According to DFT-PBEsol, Co3RhIr2 [No. 156] has a volume of 12.4 Å3/atom.
According to DFT-PBEsol, HfAg2BaSe4 [No. 23] has a volume of 26.9 Å3/atom.
According to DFT-r2SCAN, Y3Cu4Si2 [C2/m] has a volume of 18.5 Å3/atom.
According to DFT-PBEsol, Zn3Cu2Nb [No. 123] has a volume of 13.4 Å3/atom.
According to DFT-r2SCAN, AlZn [No. 129] has a volume of 15.2 Å3/atom.
When YO2 (P21/c) is measured, the volume is 17.16 Å³/atom (diffraction). At the DFT-PBEsol level, YO2 [No. 12] shows a volume of 12.6 Å3/atom.
According to DFT-PBEsol, Cu3Ag2Pt [No. 47] has a volume of 13.8 Å3/atom.
At the DFT-PBEsol level, Ca2AlGa7 [C222] shows a volume of 19.6 Å3/atom.
At the DFT-r2SCAN level, Ni2BiSbAs2 [P21] shows a volume of 18.7 Å3/atom.
At the DFT-PBEsol level, Sr2IrGaO6 [C2/m] shows a volume of 11.9 Å3/atom.
According to DFT-HSE06, ordered In0.4Al0.6As0.6Sb0.4 [No. 119] has a volume of 27.6 Å3/atom.
According to DFT-PBEsol, Cu2HfS2Se [C2/m] has a volume of 19.2 Å3/atom.
According to DFT-PBEsol, Al6RhIr [No. 12] has a volume of 15.2 Å3/atom.
At the DFT-r2SCAN level, Ga2CuPSe2 [No. 119] shows a volume of 21.3 Å3/atom.
According to PET-MAD-S 1.6 (machine-learned potential), KTl2F7 [Cmmm] has a volume of 16.4 Å3/atom.
At the DFT-HSE06 level, ordered Zr2Ni4Al0.5Ga0.5Sb [No. 12] shows a volume of 15.0 Å3/atom.
At the PET-MAD-S 1.6 (machine-learned potential) level, Ag3SbS2Se2 [No. 1] shows a volume of 25.7 Å3/atom.
Experiment gives BaCrP2O7 (P-1) a volume of 13.11 Å³/atom (diffraction). According to DFT-HSE06, BaCrP2O7 [P-1] has a volume of 13.4 Å3/atom.
According to DFT-PBEsol, SnRbKI6 [No. 7] has a volume of 40.9 Å3/atom.
At the r2SCAN+D3(BJ) level, Sn2NbS6 [No. 12] shows a volume of 22.2 Å3/atom.
At the DFT-r2SCAN level, InLaMgSiO6 [No. 82] shows a volume of 10.5 Å3/atom.
According to DFT-HSE06, Au2Cs3Br [No. 123] has a volume of 42.1 Å3/atom.
At the DFT-HSE06 level, In2SrI4 [No. 12] shows a volume of 46.3 Å3/atom.
At the DFT-r2SCAN level, Zn2RuHf3 [No. 123] shows a volume of 17.4 Å3/atom.
At the DFT-r2SCAN level, AgAu3 [No. 194] shows a volume of 17.5 Å3/atom.
According to DFT-HSE06, ordered PdNiAs0.5P0.5 [No. 99] has a volume of 13.3 Å3/atom.
At the DFT-PBEsol level, ZrNi2Ge2 [No. 129] shows a volume of 14.4 Å3/atom.
At the SevenNet-l3i5 (machine-learned potential) level, ordered CaLaAl0.5Ga0.5S4 [No. 6] shows a volume of 23.8 Å3/atom.
According to DFT-r2SCAN, In2Ba3O4S2 [No. 139] has a volume of 20.1 Å3/atom.
According to DFT-PBEsol, WAl2O6 [No. 162] has a volume of 9.4 Å3/atom.
At the r2SCAN+SOC level, Zr2TiZn3 [P4/mmm] shows a volume of 17.3 Å3/atom.
At the PET-OMAD-S (machine-learned potential) level, Nb2TaSi2 [No. 127] shows a volume of 15.5 Å3/atom.